| compound | space group | case | functional | result | measured |
|---|---|---|---|---|---|
| sinoite (N₂OSi₂) | - | (010)-oriented surface, thickness t = 5.5 Å | DFT (PBEsol) | E_vac − E_VBM 6.13 eV | - |
| rock-salt CTa | No. 225 | - | DFT (PBE) | average volume per atom 11.2 A^3/atom | volume = 11.04 Å³/atom (diffraction) |
| β-GaSe | - | 2D sheet, 2 monolayers | HSE06@PBE | calculated lowest direct bandgap 2.289 eV | bulk GaSe (P63/mmc): smallest direct gap = 1.97 eV (powder, diffuse reflectance) |
| GeMg₃P₆Si₂ | No. 157 | - | SevenNet-l3i5 (machine-learned potential) | formation energy -0.26 eV per atom | - |